Calculated properties

hexagonal GaP, pressure: 0.5 GPa
functional: DFT (PBEsol)
computed smallest valence-to-conduction band gap at the same k-point: 1.314 eV
experiment: GaP (P63mc): band gap 2.19 eV (nanostructure, film, 10 K, photoluminescence excitation)

CsK₂Br₃ (P3̄m1)
functional: r2SCAN meta-GGA
unit cell dimension a: 4.812 angstrom
cell parameter along the c axis: 11.96 angstrom
ρ: 3.120 g cm⁻³
mean nearest-neighbour (NN) spacing: 3.379 angstrom
shortest K–X distance (X any atom): 3.334 angstrom

Ta₂V₃ (Fmmm)
functional: r2SCAN meta-GGA
remark: without LO-TO splitting
maximum zone-center phonon frequency (no LO-TO splitting): 250 1/cm

PtNi2Pb (I-4m2), on the lattice of PtNi2Ga
functional: rMS-RPBEl
computed E_gap: 0.00 eV

PbSnO₃ (C2/m)
functional: HSE06 hybrid DFT
ρ: 8.255 g cm⁻³
mean nearest-neighbour (NN) spacing: 2.076 angstrom
unit cell dimension a: 10.77 angstrom
cell length b: 4.027 angstrom
cell parameter along the c axis: 6.993 angstrom
lattice angle β of the conventional cell: 97.30 °
experiment: PbSnO3 (phase not stated): density 8.1 g/cm³

Mg₂Zn₅O₇ (R3m)
functional: PET-MAD-S 1.6 (machine-learned potential)
Hill-averaged shear modulus GH: 42.75 GPa
polycrystalline Young's modulus (Hill): 116.4 GPa
c11: 220.4 GPa
c12: 109.9 GPa
c13: 91.17 GPa
c33: 235.5 GPa

L12 Pt₃Ag (Pm3̄m)
functional: DFT-LDA
V/N: 15.0 Å³/atom
experiment: volume 14.83 Å³/atom (diffraction)

Be2Si2PSb3 (C2)
functional: HSE06 hybrid DFT
computed smallest valence-to-conduction band gap at the same k-point: 1.269 eV
hole effective mass mh* harmonically averaged over directions: 0.222 m0